| Formula | Space group | Case | Functional | Remark | Result | expt. |
|---|---|---|---|---|---|---|
| Zn₅SeTe₄ | I4̄ | - | DFT-PBEsol | - | computed E_gap 1.18 eV | - |
| Ti₃Si₅Ge | C2 | - | DFT (LDA) | - | cell volume per atom 13.8 Å³/atom | - |
| Ga₇Ti | Fm3̄m | - | MS-B86bl | - | density of states N(E) averaged over approximately E_F ± 0.2 eV 0.513 states/eV per atom | - |
| AlSb | Pa3̄ | - | DFT-PBEsol | - | Vickers hardness H_V from an empirical formula 4.554 GPa; isotropic aggregate V_P 4.498 km/s; aggregate shear-wave velocity V_S 2.546 km/s; Debye temperature (elastic) 282.6 K | AlSb (F-43m): Knoop hardness 4 GPa, longitudinal speed of sound 4.85 km/s (298 K), transverse speed of sound 2.84 km/s; AlSb (zincblende, F-43m): Debye temperature 292 K (300 K) |
| PdMn | P4/mmm | - | r2SCAN+rVV10 | - | density of states N(E) averaged over approximately E_F ± 0.4 eV 0.323 states/eV per atom; maximum spin magnetic moment on a single atom 4.218 μB; orbital moment m_orb of the most strongly magnetic element 0.005 μB | PdMn (CuAuI type, P4/mmm): ordered moment 4.4 μB (for Mn, 298 K, neutron diffraction) |
| Zn₂CdMg₂Se₅ | I4̄m2 | +2.4% uniaxial strain along [100] | DFT-r2SCAN | - | m_e* 0.16 m₀ | - |
| NiPd₂ZrSi₄ | Pm | +0.75% biaxial strain in the (100) plane | DFT-r2SCAN | - | cell volume per atom 15.0 Å³/atom | - |
| TaMnSe₃ | P2₁/m | at 2 GPa | rVV10 | - | density of states N(E) averaged over approximately E_F ± 0.2 eV 0.515 states/eV per atom; maximum spin magnetic moment on a single atom 3.081 μB | - |
| Ag₅Mg₅SrBa | Pmmm | - | BEEF-vdW | - | density of states N(E) averaged over approximately E_F ± 0.4 eV 0.518 states/eV per atom | - |
| ZrHfI₄Cl₂ | C2 | -1% biaxial strain in the (001) plane | optB88-vdW | - | cell volume per atom 32.6 Å³/atom | - |
| Al5P4Sb | R3m | - | DFT-PBEsol | - | density of states N(E) averaged over approximately E_F ± 0.2 eV 0.060 states/eV per atom | - |
| ZnCd₅S₃Se₃ | P3m1 | -1.5% biaxial strain in the (10-10) plane | Stillinger-Weber (force field) | - | cell volume per atom 24.8 Å³/atom | - |
| VZrHf₂O₈ | P4̄2m | - | mBEEF | - | cell volume per atom 10.6 Å³/atom | - |
| CuMo₄GeC₂ | P6̄m2 | - | MS-B86bl | - | density of states N(E) averaged over approximately E_F ± 0.2 eV 0.579 states/eV per atom | - |
| CaCrMoO6 | Cm | - | DFT-HSE06 | - | maximum spin magnetic moment on a single atom 1.831 μB | - |
| monoclinic WNb₁₂O₃₃ | - | +0.5% biaxial strain in the (100) plane | SevenNet-0 (machine-learned potential) | - | cell volume per atom 14.6 Å³/atom | - |
| NbHfSrNaO₆ | P4₂/mmc | - | MACE-MPA-0 (machine-learned potential) | - | energy relative to the ordered F4̄3m structure 6.350 meV per atom | - |
| As4Te5 | P21/m | at 1.5 GPa | HSE06+D3 | - | computed E_gap 1.03 eV | - |
| Bi₂NiSc | P4/nmm | at 0.5 GPa | DFT-PBEsol | - | cell volume per atom 21.5 Å³/atom | - |
| CrRh6Ag | P4/mmm | - | AM05 | - | density of states N(E) averaged over approximately E_F ± 0.2 eV 1.065 states/eV per atom; electron spin polarization in an energy window around E_F 11.67 %; maximum spin magnetic moment on a single atom 0.733 μB | - |
| AlNa₂BO₄ | I4̄ | - | DFT-r2SCAN | doubtful | direction-averaged hole mass m_h (harmonic mean) 2.484 m₀ | - |
| Sr2Fe2BiSbN | Cm | - | DFT-r2SCAN | - | density of states N(E) averaged over approximately E_F ± 0.2 eV 0.220 states/eV per atom; electron spin polarization in an energy window around E_F 15.73 %; maximum spin magnetic moment on a single atom 2.784 μB | - |
| Al₃Ni₃Co₂ | Amm2 | at 5 GPa | DFT-PBEsol | - | cell volume per atom 10.9 Å³/atom | - |
| YCoZn4 | F-43m | at 10 GPa | DFT-PBEsol | - | cell volume per atom 13.8 Å³/atom | - |
| Ag₂AuSb₄ | C2/m | - | PET-OMAD-S (machine-learned potential) | - | wavenumber of the lowest-lying optical phonon at the Brillouin zone centre (negative if imaginary) 30.54 cm^-1 | - |
| NiCo₂Mo | P4/mmm | - | PET-OMat-S (machine-learned potential) | - | bulk elastic modulus 232 GPa | - |
| AgTa₂O₆ | P1̄ | on the lattice of V2AgO6 | DFT-PBEsol | - | mean distance to the closest neighbouring atom 1.869 Å; average nearest-neighbor distance at the 5-coordinate Ta site 1.932 Å | - |
| Sn₂Rh₃Ca | P6/mmm | - | DFT-r2SCAN | doubtful | density of states N(E) averaged over approximately E_F ± 0.2 eV 0.358 states/eV per atom | - |
| NiFeCo6 | Cmmm | - | DFT-PBEsol | - | net spin moment 1.60 Bohr magnetons per atom | - |
| VTiNbS6 | Cm | -0.75% uniaxial strain along [010] | rev-vdW-DF2 | - | net spin moment 0.19 Bohr magnetons per atom | - |
| C2HgN2Te2 | C2/m | - | rev-vdW-DF2 | - | m_e* 0.53 m₀ | - |
| Rh4CuAl5 | P4/mmm | -1.2% biaxial strain in the (001) plane | HSEsol | - | computed E_gap 0.00 eV | - |